Mo3TaTi2 (space group Cmmm), (001) plane strained biaxially by -1%; DFT-PBEsol; maximum first-shell Mo–neighbour separation r_max 3.197 Å; perpendicular strain ε⊥ along the (001) normal 1.094 %
t-ZrO2, [110] axis strained uniaxially by +2%; PET-MAD-S 1.6 (machine-learned potential); mean atomic volume 11 Å^3/atom; vs measured: unstrained ZrO2 (P42/nmc): volume 11.13 Å³/atom (diffraction)
Co2MoTa (space group Cmmm), under +1.2% shear between [001] and [100]; PET-OMat-S (machine-learned potential); strain-induced change in total energy 0.106 meV atom⁻¹; τ_shear 0.213 GPa
SrAl2PbO6 (space group P4/mmm), at 1.5 GPa; DFT-r2SCAN; DOS near EF (about ±0.2 eV) 0.488 states/eV per atom
CoNiGeSi (space group P21), -1.5% biaxial strain in the (010) plane; DFT-PBE; lattice parameter along the a axis 4.507 Å; b-axis lattice constant 4.629 Å; lattice parameter c 4.516 Å; ρ_calc 7.697 g/cm3; average nearest-neighbor distance 2.359 Å; shortest bond length from Si to its first coordination sphere 2.339 Å
Zn4MgS4Se (space group R3m); PET-MAD-S 1.6 (machine-learned potential); mean atomic volume 21 Å^3/atom
Pb2ZrHfO6 (space group R3m), +0.8% uniaxial strain along [0001]; DFT-r2SCAN; mean atomic volume 15 Å^3/atom
NiAs-type MoN (space group P6_3/mmc), uniaxial [0001] strain of +2.25%, laterally clamped; DFT-PBEsol; DOS near EF (about ±0.2 eV) 0.504 states/eV per atom; average Fermi velocity 6.752 10⁵ m/s; uniaxial stress σ (positive in tension) 17.63 GPa
Ta5MoC3N3 (space group P3m1), +1% uniaxial strain along [11-20]; DFT-PBEsol; DOS near EF (about ±0.4 eV) 0.352 states/eV per atom; strain-induced change in total energy 1.695 meV atom⁻¹; uniaxial stress σ (positive in tension) 5.478 GPa
wurtzite InSb, (0001) plane strained biaxially by +2%; AM05; lowest optical phonon frequency at Γ (imaginary shown as negative) 31.98 1/cm
Ni2CoMn (space group Pmmm), [001] axis strained uniaxially by -1.5%; WC; DOS near EF (about ±0.4 eV) 1.287 states/eV per atom; highest spin moment of any atom 2.890 μ_B
GaScYN3 (space group Pm); DFT-PBE; mean atomic volume 12 Å^3/atom
ordered W0.25Mo0.75S2 (space group Pmm2); optB86b-vdW (remark: doubtful); conduction-band effective mass 0.72 mₑ
Co5Cu3 (space group Fmm2); revPBE; computed band gap 0.0 eV
ordered Zr0.25Ti0.75O2 (space group C2/m), (001) plane strained biaxially by -2%; DFT (LDA); strain-induced change in total energy 8.382 meV atom⁻¹; average in-plane stress (tensile positive) -6.204 GPa
WZnO4 (space group P2/c), [100] axis strained uniaxially by +1.5%; DFT-PBEsol; lowest optical phonon frequency at Γ (imaginary shown as negative) 89.53 1/cm; ⟨ε∞⟩ 5.436; long-wavelength refractive index n∞ averaged over polarisation directions 2.332; vs measured: unstrained WZnO4 (P2/c): refractive index 2.19 (single crystal, at 633 nm)
KO3Br (space group R3m); DFT-r2SCAN; computed band gap 3.9 eV
Bi2STe2, sheet; DFT-PBE (remark: doubtful); ionization potential 6.0 eV
GaNiV2N (space group P4/mmm); PET-OMat-S (machine-learned potential); mean atomic volume 12 Å^3/atom
ZnRb3Cl5 (space group I4/mcm); DFT-r2SCAN; computed min. direct gap 5.081 eV
ZnCo2Te4 (space group Fd-3m); PET-OMat-S (machine-learned potential) (remark: without LO-TO splitting); top zone-centre optical mode 248 1/cm
TiSiC2 (space group P3m1), (0001) plane strained biaxially by -2.4%; DFT-PBE; perpendicular strain ε⊥ along the (0001) normal 2.473 %
Ga4Ni3Pt (space group Cmmm); LAK; DOS near EF (about ±0.2 eV) 0.395 states/eV per atom
Cu2NiCo (space group P4mm), (001) plane strained biaxially by -3.6%; PET-OMat-S (machine-learned potential); strain-induced change in total energy 21.00 meV atom⁻¹; average in-plane stress (tensile positive) -9.126 GPa
NiTaSi (space group F-43m); MACE-MPA-0 (machine-learned potential); formation enthalpy -0.4 eV atom⁻¹
B2NP (space group P-6m2); rev-vdW-DF2 (remark: doubtful); C44 9.10 GPa; Hill-averaged Poisson ratio 0.292
Zn5S3SeTe (space group R3m), -3.6% biaxial strain in the (0001) plane; Stillinger-Weber (force field); mean atomic volume 22 Å^3/atom
Sn4CuAg11 (space group Fmm2); r2SCAN+SOC (remark: doubtful: it includes the strain energy of another functional's geometry); formation enthalpy 0.0 eV atom⁻¹
YHfC4 (space group Pmmm); DFT-r2SCAN; DOS near EF (about ±0.2 eV) 0.193 states/eV per atom
Hg2SeTe (space group P-4m2), -4.5% uniaxial strain along [001], other dimensions held; Stillinger-Weber (force field); lowest optical phonon frequency at Γ (imaginary shown as negative) 57.92 1/cm
PtCu5 (space group C2/m), +1% uniaxial strain along [001]; DFT (LDA); DOS near EF (about ±0.2 eV) 0.313 states/eV per atom
Ta2MgO6 (space group P4_2/mnm); HSE06@PBE; computed band gap 4.7 eV; vs measured: optical gap 4.28 eV (at an unstated temperature, from the absorption edge in transmission, on a single crystal)